La2ThC2 (space group P-3m1), (0001) surface / r2SCAN+rVV10 / WF 3.51 eV
Pr₂ThCo₄I (space group P-6m2) / GGA-PBEsol (remark: 4f levels left out) / calculated energy band gap 0.00 eV
Ti₂CdN(10-13) slab (space group P6₃/mmc) / r2SCAN meta-GGA / surface energy 1.88 J m⁻²
YTa5Ru4 (space group P4/mmm), (001) surface / r2SCAN meta-GGA / WF 2.23 eV
GaSb with an AlSb content of 32% and beryllium doping of 10^19.18 cm⁻³, for a growth temperature of 400 °C and an anion share of 0.65 / our DFT code (r2SCAN) / common logarithm of the number of holes per cubic centimeter 19.18 / base-10 logarithm of the equilibrium solubility in cm⁻³ 19.91 / chemical-potential supersaturation -0.235 eV
(111)-oriented silicon fully capped with SH and SiH₃ groups in a 2:1 ratio / our DFT code (LDA) / grafting energy (ΔE_graft) -0.425 eV per site
Ga₂Al₃Ge₃Te₄ (space group Pmn2₁) / optB86b-vdW / atomic volume 28.1 A^3/atom
GaAs, doped with 10^20.1 cm⁻³ Be, grown at 900 °C with anion share 0.56 and 10^0 bar of hydrogen / VASP (PBEsol with hybrid band edges) (remark: in holes, at the solubility limit) / base-10 logarithm of the doping limit per cm³ 20.16
WC (space group Fm-3m) / r2SCAN meta-GGA / atomic volume 10.4 A^3/atom [experiment: WC (P-6m2): volume = 10.38 Å³/atom (300 K, diffraction)]
Na2HgCl4 (space group Pbam), ion: Na, by: vacancy, directions: 1 / r2SCAN+rVV10 (on a learned potential's structures, which DFT didn't relax again where its forces were small, with any size correction from that potential's own relaxations) / migration barrier for vacancy-mediated Na diffusion 0.20 eV
Li₂PtGe₂Si (space group Cmcm), H interstitial / r2SCAN meta-GGA / interstitial hydrogen binding energy -0.70 eV / relaxation volume of one H interstitial 5.7 Å3 / change in total magnetic moment of the cell on adding one H atom 0.00 μB
CsRh₂P₂(001) slab (space group I4/mmm) / r2SCAN meta-GGA / surface energy 0.34 J m⁻²
RbKAl₂Ge₂ (space group P-3m1) / r2SCAN meta-GGA / density 3.00 g cm⁻³ / formation energy ΔEcp relative to the most competing phases 43 meV per atom / E_coh 2.97 eV atom⁻¹
CaInAlTe₄ (space group P4/nbm), start: r²SCAN / GW (G₀W₀@r2SCAN) / calculated energy band gap 1.58 eV
Ho2O2Se (space group P-3m1) / HSE06 hybrid DFT (remark: 4f levels left out) / calculated energy band gap 3.14 eV
Ni₂RuZnGa₂(110) slab (space group P4/mmm) / RPBE / DFT-RPBE adsorption energy E_ads of H -0.51 eV / ΔE_CH₃* (RPBE) 0.89 eV / RPBE adsorption energy difference ΔE_H − ΔE_CH₃ -1.40 eV
AlB2-type MgB2 (space group P6/mmm) / r2SCAN meta-GGA / ΔHf -0.20 eV atom⁻¹ [experiment: formation enthalpy = -51.5 kJ/mol (calorimetry)]
Ba2PbHfO6 (space group Fm-3m) / HSE06 hybrid DFT / calculated energy band gap 3.86 eV
Cu₅Ga(0001) slab (space group P-62m) / RPBE (remark: on the Cu side of (0001), nearest to Cu) / dissociative adsorption barrier of gas-phase H₂ (RPBE) 0.61 eV / RPBE energy of the H₂ dissociation transition state relative to the gas-phase molecule and clean surface 0.61 eV / final-state energy EFS for H₂ dissociation (adjacent fragments, RPBE) -0.07 eV
TmCuGe (space group P6₃mc) / r2SCAN meta-GGA / atomic volume 17.9 A^3/atom
2e15 cm⁻³ doped 4H-SiC of thickness 40 µm / VASP (PBE) (remark: an upper limit) / common logarithm of the tunnelling current at the onset of breakdown -20 A/cm²
RbGeON (space group Pca2₁), no spin / HSE06+D3 / ΔHf -1.14 eV atom⁻¹
WSe2, doped with 10^20.3 cm⁻³ Nb, grown at 1100 °C with anion share 0.9 / our DFT code (r2SCAN) (remark: an upper limit) / log10 of the compensating charge density in cm⁻³ 12
In2O3: In2O3 with 2 Ga, 1 O and 1 Si added, and 3 In removed, in charge state −1, structure 408c95 / our DFT code (PBEsol) / energy relative to the starting structure -0.31 eV
AlIn3Sb4 / GGA-PBEsol / formation energy with respect to the binary compounds 4.7 meV per atom
Cu₂GeI₄ (space group C2/m) / optB86b-vdW / atomic volume 30.4 A^3/atom
NaBa2VO5 (space group Pnma) / r2SCAN meta-GGA / atomic volume 16.4 A^3/atom
(111) facet of Rh (95 °C, 100 Pa) / RPBE / min. ΔEex with the 2nd layer 0.00 eV / forward barrier of the O + H step 1.20 eV / E_act for OH + H 0.82 eV
NaCu2Se2 (space group I4/mmm) / GGA-PBE / density 5.11 g cm⁻³ / E_coh 3.12 eV atom⁻¹ / total DOS at the Fermi energy 0.57 per eV per atom
Al2TeS2 (space group I41md) / HSE06 hybrid DFT / calculated Eg^dir 3.63 eV
LiGeBr₃ (space group R-3) / DD-RSH-CAM with spin-orbit coupling / calculated energy band gap 4.57 eV
4H-SiC crystal grown in hydrogen (10^−1 bar, 1950 °C, anion share 1) with Al incorporated at 10^19.55 cm⁻³ / HSE06 with charged-cell correction (remark: hydrogen from H2 or its compound with the anion, whichever gives it the lower chemical potential) / acceptor binding energy 0.213 eV